DFT results

Al4TeSe2S in #6 | r2SCAN+D3(BJ) (remark: without LO-TO splitting) | highest phonon wavenumber at q = 0 (without LO–TO splitting) 466 1/cm
rhombohedral Sb2Te3 in R-3m, +1.2% shear strain between [11-20] and [0001] | BEEF-vdW (remark: without LO-TO splitting) | highest phonon wavenumber at q = 0 (without LO–TO splitting) 162 1/cm; vs experimental value: unstrained Sb2Te3 (rhombohedral, R-3m): highest zone-centre phonon 165 cm⁻¹ (Raman spectroscopy)
Cs2MoOI5 in #107 | CHGNet 0.3.0 (machine-learned potential) (remark: not the ground state; without LO-TO splitting) | highest phonon wavenumber at q = 0 (without LO–TO splitting) 921 1/cm
MgSnZn2Te4 in #12 | r²SCAN (remark: without LO-TO splitting) | highest phonon wavenumber at q = 0 (without LO–TO splitting) 202 1/cm
C49 HfGe2, +1.5% isotropic strain within the (001) plane | r²SCAN (remark: without LO-TO splitting) | highest phonon wavenumber at q = 0 (without LO–TO splitting) 235 1/cm
Ti2Co3Cu in #166 | GGA-PBEsol (remark: without LO-TO splitting) | highest phonon wavenumber at q = 0 (without LO–TO splitting) 407 1/cm
L12 Pt3Ag in Pm-3m | r²SCAN (remark: without LO-TO splitting) | highest phonon wavenumber at q = 0 (without LO–TO splitting) 198 1/cm
LaPdAuZn in #160, constrained to the LaPdCuZn lattice | GGA-PBEsol (remark: without LO-TO splitting) | highest phonon wavenumber at q = 0 (without LO–TO splitting) 215 1/cm
LaNiO2 in #123, -0.8% isotropic strain within the (001) plane | LDA+U (remark: doubtful; without LO-TO splitting) | highest phonon wavenumber at q = 0 (without LO–TO splitting) 597 1/cm
SrNb2Si2C in #123 | GGA-PBEsol (remark: without LO-TO splitting) | highest phonon wavenumber at q = 0 (without LO–TO splitting) 619 1/cm
CdTi4SnC2 in #187 | PET-OMat-S (machine-learned potential) (remark: without LO-TO splitting) | highest phonon wavenumber at q = 0 (without LO–TO splitting) 623 1/cm
ScNb2Mn3 in #123, at a pressure of 2 GPa | r²SCAN (remark: doubtful: the run may have ended in a false, metastable or unconverged electronic or spin state; without LO-TO splitting) | highest phonon wavenumber at q = 0 (without LO–TO splitting) 271 1/cm
CsAlS2 in #15 | r²SCAN (remark: without LO-TO splitting) | highest phonon wavenumber at q = 0 (without LO–TO splitting) 526 1/cm
Hg3ZnS2Te2 in #25 | PET-MAD-S 1.6 (machine-learned potential) (remark: without LO-TO splitting) | highest phonon wavenumber at q = 0 (without LO–TO splitting) 249 1/cm
AgCd2InS4 in #121 | SevenNet-l3i5+D3(BJ) (machine-learned potential) (remark: without LO-TO splitting) | highest phonon wavenumber at q = 0 (without LO–TO splitting) 304 1/cm
LaLuS3 in #63 | GGA-PBEsol (remark: without LO-TO splitting) | highest phonon wavenumber at q = 0 (without LO–TO splitting) 353 1/cm